DFT results

rhombohedral Al4P3As (R3m), -1% axial strain in the [11-20] direction by PBEsol => V/N 21.0 A^3/atom
rhombohedral silver tantalate (AgTaO3) (R-3c) by PBEsol => V/N 12.0 A^3/atom [experiment: AgTaO3 (R3c): volume 12.10 Å³/atom (diffraction)]
monoclinic BaSr2Co3O6 (C2) by rigid-ion Morse (force field) (remark: doubtful: it relaxed to a cell whose proportions differ from the given one's by over 8%) => V/N 16.1 A^3/atom
LiInAsCl (R3m) by PBEsol => V/N 25.9 A^3/atom
hexagonal ThAu2 (P6/mmm), pressure: 3 GPa by LDA+U => V/N 21.0 A^3/atom [experiment: ThAu2 (P6/mmm) at ambient pressure: volume 22.25 Å³/atom (diffraction)]
orthorhombic Hf3SnO8 (Amm2) by PBEsol => V/N 11.0 A^3/atom
monoclinic TiPtSi2 (P21/m) by PET-MAD-S 1.6 (machine-learned potential) (remark: doubtful: it relaxed to a cell whose proportions differ from the given one's by over 8%) => V/N 16.2 A^3/atom
Ni2GeSi (Pmn21), +2% biaxial strain in the (001) plane by PBEsol => V/N 12.7 A^3/atom
fluorite-type Al2Cu by PET-MAD-S 1.6 (machine-learned potential) => V/N 15.9 A^3/atom [experiment: Al2Cu (I4/mcm): volume 14.96 Å³/atom (diffraction)]
monoclinic NbTi5C2N2 (C2) by MACE-MPA-0 (machine-learned potential) => V/N 11.8 A^3/atom
monoclinic CoCrGe2 (P21), -2% axial strain in the [001] direction by PBE => V/N 13.0 A^3/atom
cubic MgCd (Pm-3m) by r2SCAN+rVV10 => V/N 20.6 A^3/atom [experiment: MgCd (Pmma): volume 21.31 Å³/atom (diffraction)]